rock-salt LaN in Fm-3m by HSE06+D3 -> average volume per atom 17.9 Å³/atom; vs observed: volume 18.30 Å³/atom (diffraction)